DFT results

monoclinic SrBi2O4 in C2/m, -0.75% biaxial strain parallel to (100)
functional: PET-OMAD-S+D3(BJ) (machine-learned potential)
volume: 16.4 Å3/atom

rhombohedral VMo2CrO6 in R3, under 8 GPa
functional: DFT (LDA)
volume: 9.2 Å3/atom

Y3Sc2AlN6 in P3m1
functional: DFT-r2SCAN
volume: 12.5 Å3/atom

SrCaCdAsP in Cmc21
functional: HISS+SOC
volume: 25.7 Å3/atom

Mg4SSe3 in R3m
functional: DFT-r2SCAN
volume: 25.4 Å3/atom

trigonal Si3C in P-3m1, +2% strain applied along the [11-20] axis
functional: HSE12s
volume: 14.7 Å3/atom

trigonal Ge5Si2C in P3m1, -0.75% strain applied along the [11-20] axis
functional: DFT-PBEsol
volume: 19.1 Å3/atom

tetragonal Pt2Si in I4/mmm
functional: HSE12
volume: 15.3 Å3/atom
expt.: volume = 15.49 Å³/atom (diffraction)

rhombohedral MgHgS2 in R-3m, +0.5% biaxial strain parallel to (0001)
functional: DFT-PBEsol
volume: 24.1 Å3/atom

PtRh in P4/mmm
functional: DFT-r2SCAN
volume: 14.5 Å3/atom

trigonal Te in P3_121
functional: HSE03
volume: 35.8 Å3/atom
expt.: volume = 33.99 Å³/atom (diffraction)

hexagonal Ba3Ca in P-6m2
functional: HISS
volume: 62.6 Å3/atom

monoclinic FeRuRh10 in C2/m
functional: PET-OMat-S (machine-learned potential)
remark: not the ground state
volume: 13.8 Å3/atom

tetragonal In4As3Sb in P-4m2
functional: DFT-PBEsol
volume: 29.7 Å3/atom

monoclinic Sr2ScSbO6 in C2/m
functional: optB88-vdW
volume: 13.4 Å3/atom

AuInTe2 in P1, -1.6% biaxial strain in the (001) plane
functional: MS0
volume: 31.7 Å3/atom

tetragonal LiCu2VS4 in P-42m
functional: PET-OMat-S (machine-learned potential)
volume: 21.6 Å3/atom

orthorhombic Hg2ZnSe3 in Imm2
functional: MACE-MPA-0 (machine-learned potential)
volume: 28.3 Å3/atom

Y2Pt2Ni in Immm
functional: DFT-HSE06
volume: 19.7 Å3/atom

trigonal SrLuZn2Ga2 in P-3m1
functional: SevenNet-l3i5 (machine-learned potential)
volume: 22.2 Å3/atom

α-As2Te3, -3% strain applied along the [001] axis
functional: SevenNet-l3i5+D3(BJ) (machine-learned potential)
volume: 27.2 Å3/atom
expt.: unstrained As2Te3 (C2/m): volume = 28.25 Å³/atom (diffraction)

tetragonal PbO2 in I4/m, -4.5% strain applied along the [110] axis
functional: DFT-PBEsol
volume: 17.3 Å3/atom
expt.: unstrained PbO2 (P42/mnm): volume = 13.88 Å³/atom (diffraction)

tetragonal Pt4Al in I4/m
functional: DFT (LDA)
volume: 14.6 Å3/atom

trigonal SrCaAu2Sn2 in P-3m1
functional: BEEF-vdW
volume: 26.9 Å3/atom